DFT results

La2OSeF2 (R-3m, #166); G₀W₀@r²SCAN (with r²SCAN's spin-orbit coupling added); calculated spin-orbit-corrected G0W0 minimum direct gap: 5.42 eV; calculated offset of the smallest direct gap above the band gap in G0W0 with SOC: 1.04 eV
Sc2Pt4GaGe (P4/mmm, #123); r²SCAN; rigidity modulus: 35 GPa; Young's modulus: 99 GPa
K2MgGeTe4 (I-42m, #121); a photodiode's simulation (drift-diffusion, with HSE06's gap and carriers and r²SCAN's spectrum); bandwidth × quantum efficiency: 0.00 GHz; quantum efficiency at a wavelength of 940 nm: 0.00 %
Ti3NbC4 (Cmmm, #65); r²SCAN+rVV10; bulk modulus B: 280 GPa
PbNbO3 (211) (Imma, #74); r²SCAN; γ_surf: 0.61 J/m2
cubic GeTe (Fm-3m, #225); r²SCAN; V/N: 26.9 Å^3/atom [lab value: volume = 27.27 Å³/atom (diffraction)]
Sc4SbTe3 (I4/mmm, #139); vdW-DF3-opt2; V/N: 24.9 Å^3/atom
Ba2NiSi3 (P-62m); r²SCAN; heat of formation: -0.55 eV/atom
Cs2Se3 (Cmc21); r²SCANh; calculated lowest direct bandgap: 1.73 eV; ρ: 4.27 g cm⁻³; formation energy with respect to competing phases: -40 meV per atom
beta-Nb2N (P-31m, #162); PBEsol; resistivity ρ at 300 K: 26.3 μΩ-cm [lab value: Nb2N (phase not stated): resistivity = 142 μΩ cm (293 K)]
UMn (Fd-3m), (331) surface; PBEsol; WF: 4.01 eV
chalcopyrite CdGeAs2 (I-42d, #122); r²SCAN+rVV10; calculated band gap Eg: 0.16 eV [lab value: band gap = 0.54 eV (chalcopyrite)]